First-principles data

When α-Ti is calculated with PBEsol, the lattice parameter a is 2.901 angstrom, the c lattice constant is 4.590 angstrom, the density is 4.752 g/cm³ and the nearest-neighbor distance averaged over all atoms is 2.841 angstrom. Experiment gives Ti (P63/mmc) a = 2.95, c = 4.683 Å (α, hcp) and a density of 4.5 g/cm³ (α, hexagonal).
We ran PBEsol on bcc Mo (P = 7.5 GPa) and found that its bulk elastic modulus is 312 GPa. In experiments on Mo (bcc, Im-3m) at ambient pressure, the bulk modulus is 273 GPa (298 K).
When InAuLi2 (F-43m, #216) is calculated with PET-OMAD-S (machine-learned potential), the G_H is 19.88 GPa, the polycrystalline Young's modulus (Hill) is 53.78 GPa, the elastic tensor component C11 is 69.49 GPa, the elastic tensor component C12 is 56.46 GPa, the elastic tensor component C44 is 40.10 GPa and the Poisson's ratio (Voigt–Reuss–Hill average) is 0.353.
When LaSi2Ge2 (P-3m1, #164) is calculated with PBE+D3(BJ), the average DOS within approximately ±0.2 eV of the Fermi level is 0.542 states/eV per atom.
We ran PBEsol on C40 CrSi2 and found that its G_H is 167.1 GPa, its polycrystalline Young's modulus (Hill) is 396.7 GPa, its elastic tensor component C11 is 434.3 GPa, its elastic tensor component C12 is 73.72 GPa and its elastic tensor component C13 is 111.7 GPa. Experimentally, it has a shear modulus of 147 GPa, a Young's modulus of 354.6 GPa (single crystal), a C11 of 372.2 GPa (single crystal), a C12 of 45.3 GPa (single crystal) and a C13 of 82.6 GPa (single crystal).
We ran PET-MAD-S 1.6 (machine-learned potential) on CuPtRuNb (P4mm, #99) and found that its bulk elastic modulus is 209 GPa.
When antiperovskite MgCNi3 ((001) plane strained biaxially by -1%) is calculated with LDA, the cell volume per atom is 10.3 Å³/atom.
When GaAlAg2Te4 (I-4, #82) is calculated with HSE06@PBE, the calculated band gap is 1.52 eV.
When ZnTe (F-43m) (-1% biaxial strain in the (110) plane) is calculated with PBEsol+D3(BJ), the cell volume per atom is 26.5 Å³/atom. When unstrained ZnTe (F-43m) is measured, the volume is 28.22 Å³/atom (diffraction).
When MoNbCN (P3m1, #156) is calculated with WC, the average DOS within approximately ±0.2 eV of the Fermi level is 0.295 states/eV per atom and the Fermi-surface average of v_F is 3.422 10⁵ m/s.
We ran r2SCAN+rVV10 on ZnMgSe2 (R-3m, #166) (remark: doubtful) and found that its harmonic mean of the directional hole effective masses is 0.542 mₑ.
We ran r2SCAN+SOC on AuLaGe (P6_3mc, #186) (remark: doubtful) and found that its average DOS within approximately ±0.2 eV of the Fermi level is 0.195 states/eV per atom.